{"formula": "6H-Ba₃SrTa₂O₉", "xc": "LDA", "computed band gap [eV]": 4.14}
{"formula": "LiNbO3-type LiTaO₃", "case": "+1.6% biaxial strain in the (10-10) plane", "xc": "PBEsol", "lowest optical-branch frequency at the BZ center (negative for an imaginary mode) [cm-1]": 135.5, "direction-averaged optical dielectric constant": 5.053, "static refractive index n(0) averaged over directions": 2.248, "observed": "unstrained LiTaO3 (R3c): electronic permittivity 4.75 (single crystal, at 500 nm, along c, square of index near 500 nm, not long-wavelength limit), refractive index 2.176 (single crystal, n0)"}
{"formula": "Li3CuCl4", "sg": "I-42m", "xc": "SOGGA11-X", "computed lowest direct band-gap energy E_dir [eV]": 6.907}
{"formula": "monoclinic Sb₃AlN₃As", "sg": "Pm", "xc": "PET-MAD-S 1.6 (machine-learned potential)", "formation enthalpy [eV atom⁻¹]": 0.00}
{"formula": "orthorhombic tin platinum sulfide SnPtS₄", "sg": "Imma", "xc": "PBEsol", "formation enthalpy [eV atom⁻¹]": -0.46}
{"formula": "Y2C electride", "sg": "R-3m", "case": "-0.8% biaxial strain in the (0001) plane", "xc": "BEEF-vdW", "remark": "without LO-TO splitting", "highest-frequency Γ mode without LO–TO splitting [cm-1]": 388}
{"formula": "monoclinic In₂GaBi₃ intermetallic", "sg": "Cm", "xc": "HSE12s+SOC", "computed band gap [eV]": 0.00}
{"formula": "rhombohedral barium strontium vanadium oxide BaSr₂V₂O₈", "sg": "R3m", "xc": "r2SCAN", "effective mass of electrons [m_e]": 2.17}
{"formula": "orthorhombic ordered Hf₀.₂₅Ti₀.₇₅O₂", "sg": "C222", "xc": "HSE06", "computed lowest direct band-gap energy E_dir [eV]": 3.810}
{"formula": "triclinic NaGaP₂Se₃S₃", "sg": "P1", "xc": "PET-OMat-S+D3(BJ) (machine-learned potential)", "mean atomic volume [Å³ per atom]": 22.4}
{"formula": "orthorhombic TaMoAu₂ intermetallic", "sg": "Pmmm", "xc": "PBEsol+DMFT", "largest long-lived d-shell local moment in the paramagnetic state [Bohr magnetons]": 0.234, "maximum short-time (τ = 0) d-shell moment [Bohr magnetons]": 1.789, "quasiparticle mass enhancement factor m*/mb": 1.106}
{"formula": "tetragonal RbNa₂SbO₄", "sg": "I4̄2m", "case": "+3% biaxial strain in the (001) plane, other dimensions held", "xc": "r2SCAN+D3(BJ)", "computed band gap [eV]": 3.26}
{"formula": "monoclinic LuAlSi₂O₇", "sg": "C2", "xc": "PBEsol", "static εr": 10.5}
{"formula": "rhombohedral barium strontium manganese oxide Ba₂SrMn₂O₈", "sg": "R3̄m", "xc": "r2SCAN", "remark": "without LO-TO splitting", "highest-frequency Γ mode without LO–TO splitting [cm-1]": 874}
{"formula": "triclinic SrAu₂SiSSe₃", "sg": "P1", "xc": "r2SCAN", "direction-averaged hole mass mh (harmonic mean) [m_e]": 0.592}
{"formula": "orthorhombic iron germanide Fe₅Ge", "sg": "Cmmm", "xc": "r2SCAN", "net magnetic moment μ [μ_B/atom]": 2.18}
{"formula": "rhombohedral ZnIn₄As₄S", "sg": "R3m", "xc": "HSE12s", "mean atomic volume [Å³ per atom]": 26.9}
{"formula": "PdRhIn2", "sg": "Fm-3m", "xc": "BEEF-vdW", "computed band gap [eV]": 0.00}
{"formula": "monoclinic magnesium cadmium zinc sulfide MgCdZnS₃", "sg": "Cm", "xc": "r2SCAN", "lowest optical-branch frequency at the BZ center (negative for an imaginary mode) [cm-1]": 66.21, "direction-averaged optical dielectric constant": 4.814, "static refractive index n(0) averaged over directions": 2.194}
{"formula": "orthorhombic W₂Re intermetallic", "sg": "Cmmm", "xc": "RPA@r2SCAN", "formation enthalpy [eV atom⁻¹]": 0.07}
{"formula": "HfCo2Cu", "sg": "P4/mmm", "xc": "rVV10", "density of states within about 0.2 eV of the Fermi energy [states/eV per atom]": 0.861, "⟨vF⟩ [10⁵ m/s]": 1.993, "spin polarisation of the electronic states near the Fermi level [%]": -76.48, "largest on-site spin moment [Bohr magnetons]": 0.454}
{"formula": "D022 NbAl₃", "case": "-1.6% biaxial strain in the (110) plane", "xc": "r2SCAN", "lowest optical-branch frequency at the BZ center (negative for an imaginary mode) [cm-1]": 183.7}
{"formula": "monoclinic ordered SnS₀.₂₅Te₀.₇₅", "sg": "C2/m", "xc": "MACE-MPA-0 (machine-learned potential)", "mean atomic volume [Å³ per atom]": 30.7}
{"formula": "FeGaPb", "sg": "F-43m", "xc": "rSCAN", "remark": "not the ground state", "formation enthalpy [eV atom⁻¹]": 0.33}
{"formula": "Ra2SrCaBr8", "sg": "C2/m", "case": "+3% uniaxial strain along [010]", "xc": "PBEsol", "lowest optical-branch frequency at the BZ center (negative for an imaginary mode) [cm-1]": -38.13, "direction-averaged optical dielectric constant": 3.449, "static refractive index n(0) averaged over directions": 1.857}
{"formula": "IrO2", "sg": "P42/mnm", "case": "+2% uniaxial strain along [100], other dimensions held", "xc": "PET-OMAD-S (machine-learned potential)", "remark": "without LO-TO splitting", "highest-frequency Γ mode without LO–TO splitting [cm-1]": 736, "observed": "unstrained IrO2 (rutile, P42/mnm): highest zone-centre phonon 752 cm⁻¹ (Raman scattering)"}
{"formula": "trigonal yttrium scandium indium nitride YSc₃In₂N₆", "sg": "P3m1", "case": "+1.5% biaxial strain in the (10-10) plane", "xc": "HSE06", "computed band gap [eV]": 1.45}
{"formula": "RbBrF2", "sg": "R-3m", "xc": "PBEsol", "formation enthalpy [eV atom⁻¹]": -1.84}
{"formula": "orthorhombic MgMnPt₂ intermetallic", "sg": "Pmmm", "case": "+1.5% uniaxial strain along [110]", "xc": "PBEsol+DMFT", "largest long-lived d-shell local moment in the paramagnetic state [Bohr magnetons]": 3.967, "maximum short-time (τ = 0) d-shell moment [Bohr magnetons]": 4.058}
{"formula": "stannite-type Cu₂CdSnSe₄", "case": "-2.4% biaxial strain in the (100) plane", "xc": "CHGNet 0.3.0 (machine-learned potential)", "mean atomic volume [Å³ per atom]": 25.2, "observed": "unstrained Cu2CdSnSe4 (I-42m): volume 24.26 Å³/atom (diffraction)"}
{"formula": "rhombohedral strontium indium oxide Sr₃In₄O₉", "sg": "R3", "xc": "SevenNet-0 (machine-learned potential)", "elastic constant C44 [GPa]": 28.60, "Hill-averaged Poisson ratio": 0.342, "vL (polycrystal) [km s⁻¹]": 5.401, "shear sound speed (polycrystalline) [km s⁻¹]": 2.649, "ΘD (elastic) [K]": 357.2}
{"formula": "tetragonal CaMgIn intermetallic", "sg": "P4/nmm", "xc": "PET-OMAD-S (machine-learned potential)", "remark": "without LO-TO splitting", "highest-frequency Γ mode without LO–TO splitting [cm-1]": 230}